Simulation summary

| compound | space group | system | functional | remark | result | experimental value |
|---|---|---|---|---|---|---|
| AgScSe2 | P3m1 | - | DFT-PBEsol | - | lattice constant a 3.927 Å; lattice constant c 6.872 Å; density 5.622 g/cm³; mean distance to the nearest neighbour 2.592 Å | AgScSe2 (orthorhombic, AgErSe2 type, P212121): density 5.33 g/cm³ (X-ray density) |
| monoclinic InCd$_{2}$CuSe$_{4}$ | No. 8 | - | DFT (r2SCAN) | - | lattice constant a 15.69 Å; lattice constant b 4.223 Å; lattice constant c 7.298 Å; density 5.581 g/cm³; mean distance to the nearest neighbour 2.531 Å; β of the conventional cell 117.7 ° | - |
| monoclinic ordered AgCdIn$_{0.5}$Ga$_{0.5}$ | No. 6 | +3.6% biaxial strain in the (001) plane | DFT (r2SCAN) | - | lattice constant a 5.738 Å; lattice constant b 3.188 Å; lattice constant c 6.848 Å; density 8.306 g/cm³; mean distance to the nearest neighbour 2.837 Å; shortest distance from Cd to its first shell of neighbours 2.882 Å | - |
| 2H-strontium nickelate | - | at 6 GPa | hybrid DFT (HSE06) | - | lattice constant a 5.289 Å; lattice constant c 4.675 Å; density 5.698 g/cm³; mean distance to the nearest neighbour 2.001 Å; shortest distance from Ni to its first shell of neighbours 1.840 Å; longest distance from Ni to its first shell of neighbours 1.840 Å | SrNiO3 (P63/mmc) at ambient pressure: a = 5.354, c = 4.856 Å (powder X-ray diffraction) |
| tetragonal Ni$_{2}$PtFe$_{2}$Mn | No. 99 | -1% biaxial strain in the (001) plane | DFT-PBEsol | doubtful | lattice constant a 2.591 Å; lattice constant c 10.56 Å; density 11.22 g/cm³; mean distance to the nearest neighbour 2.499 Å; shortest distance from Pt to its first shell of neighbours 2.591 Å; longest distance from Pt to its first shell of neighbours 2.665 Å | - |
| tetragonal ZnAgGd$_{2}$ | No. 123 | -2% biaxial strain in the (001) plane | DFT-PBEsol | - | lattice constant a 3.514 Å; lattice constant c 7.267 Å; density 9.027 g/cm³; mean distance to the nearest neighbour 3.061 Å; shortest distance from Zn to its first shell of neighbours 3.044 Å; longest distance from Zn to its first shell of neighbours 3.044 Å | - |
| rhombohedral Nb$_{2}$CSe$_{2}$ | No. 166 | -1% biaxial strain in the (0001) plane | r2SCAN+D3(BJ) | - | lattice constant a 3.287 Å; lattice constant c 27.30 Å; density 6.937 g/cm³; mean distance to the nearest neighbour 2.382 Å; shortest distance from Se to its first shell of neighbours 2.611 Å; longest distance from Se to its first shell of neighbours 2.611 Å | - |
| orthorhombic IrMnSrAs$_{2}$ | No. 22 | - | DFT-PBEsol | - | lattice constant a 5.596 Å; lattice constant b 5.598 Å; lattice constant c 12.28 Å; density 8.366 g/cm³; mean distance to the nearest neighbour 2.599 Å; shortest distance from Ir to its first shell of neighbours 2.437 Å | - |
| cubic Co$_{7}$Mn | No. 225 | at 6 GPa | DFT-PBEsol | - | lattice constant a 6.863 Å; density 9.605 g/cm³; mean distance to the nearest neighbour 2.426 Å; shortest distance from Mn to its first shell of neighbours 2.426 Å; longest distance from Mn to its first shell of neighbours 2.426 Å; change in volume -2.642 % | - |
| CdI2-type SiS2 | P-3m1 | at 2 GPa | HSE06+D3 | - | lattice constant a 3.238 Å; lattice constant c 5.663 Å; density 2.977 g/cm³; mean distance to the nearest neighbour 2.278 Å; shortest distance from S to its first shell of neighbours 2.278 Å; longest distance from S to its first shell of neighbours 2.278 Å | SiS2 (Ibam) at ambient pressure: density 2020 kg/m³ (298 K) |
| trigonal ordered CdS$_{0.125}$Se$_{0.875}$ | No. 156 | - | DFT (r2SCAN) | - | lattice constant a 4.321 Å; lattice constant c 28.19 Å; density 5.408 g/cm³; mean distance to the nearest neighbour 2.635 Å | - |
| tetragonal SnRaLiNaSe$_{4}$ | No. 82 | - | hybrid DFT (HSE06) | - | lattice constant a 7.373 Å; lattice constant c 8.651 Å; density 4.877 g/cm³; mean distance to the nearest neighbour 2.703 Å | - |
| orthorhombic WNb$_{11}$ | No. 71 | at 10 GPa | DFT (r2SCAN) | - | lattice constant a 4.577 Å; lattice constant b 9.140 Å; lattice constant c 9.721 Å; density 9.848 g/cm³; mean distance to the nearest neighbour 2.780 Å; shortest distance from W to its first shell of neighbours 2.766 Å | - |
| tetragonal W$_{8}$V | No. 139 | - | DFT-PBEsol | - | lattice constant a 9.404 Å; lattice constant c 3.137 Å; density 18.21 g/cm³; mean distance to the nearest neighbour 2.703 Å | - |
| orthorhombic (pentafluorophenyl)silver(I) (AgC$_{6}$F$_{5}$) | No. 63 | - | HSE06+D3 | - | lattice constant a 10.04 Å; lattice constant b 11.35 Å; lattice constant c 5.664 Å; density 2.830 g/cm³; mean distance to the nearest neighbour 1.415 Å; shortest distance from F to its first shell of neighbours 1.330 Å | a = 9.87, b = 11.4, c = 5.612 Å (173 K, diffraction, on the paper's own axes) |
| orthorhombic Fe$_{10}$Cr$_{2}$Dy | No. 71 | - | DFT-PBE | - | lattice constant a 4.661 Å; lattice constant b 8.341 Å; lattice constant c 8.430 Å | - |
| orthorhombic HRhS$_{2}$ | No. 31 | +0.8% biaxial strain in the (010) plane | HSE06+D3 | - | lattice constant a 3.552 Å; lattice constant b 7.731 Å; lattice constant c 4.628 Å; density 4.391 g/cm³; mean distance to the nearest neighbour 1.848 Å; shortest distance from Rh to its first shell of neighbours 2.354 Å | - |
| cubic AlFeLa$_{2}$Se$_{6}$ | No. 225 | - | DFT (r2SCAN) | - | lattice constant a 9.843 Å; density 5.812 g/cm³; mean distance to the nearest neighbour 2.657 Å | - |
| rhombohedral GaRuCl$_{6}$ | No. 148 | +1.5% biaxial strain in the (0001) plane | hybrid DFT (HSE06) | - | lattice constant a 6.113 Å; lattice constant c 15.89 Å; density 3.716 g/cm³; mean distance to the nearest neighbour 2.376 Å; shortest distance from Ga to its first shell of neighbours 2.400 Å; longest distance from Ga to its first shell of neighbours 2.400 Å | - |
| monoclinic C$_{6}$H$_{7}$N$_{3}$OS | No. 14 | at 3 GPa | HSE06+D3 | - | lattice constant a 10.57 Å; lattice constant b 5.286 Å; lattice constant c 11.66 Å; density 1.735 g/cm³; mean distance to the nearest neighbour 1.143 Å; shortest distance from O to its first shell of neighbours 1.252 Å | - |
| AgPAsN | C2 | - | DFT (r2SCAN) | - | lattice constant a 7.979 Å; lattice constant b 8.605 Å; lattice constant c 4.959 Å; density 5.671 g/cm³; mean distance to the nearest neighbour 2.031 Å | - |
| tetragonal PtLi$_{4}$O$_{4}$ | No. 87 | - | DFT (r2SCAN) | doubtful: two programs disagree under PBEsol | lattice constant a 6.827 Å; lattice constant c 3.803 Å | - |
| monoclinic molybdenum(IV) oxybromide (MoOBr$_{2}$) | No. 12 | +3.6% biaxial strain in the (100) plane | r2SCAN+rVV10 | - | lattice constant a 13.48 Å; lattice constant b 3.902 Å; lattice constant c 7.067 Å; density 5.056 g/cm³; mean distance to the nearest neighbour 2.272 Å; shortest distance from O to its first shell of neighbours 1.951 Å | - |
| tetragonal IrErSi$_{3}$ | No. 107 | -0.8% uniaxial strain along [001] | DFT-PBEsol | - | lattice constant a 4.146 Å; lattice constant c 9.719 Å; density 8.819 g/cm³; mean distance to the nearest neighbour 2.471 Å; shortest distance from Ir to its first shell of neighbours 2.308 Å; longest distance from Ir to its first shell of neighbours 2.346 Å | - |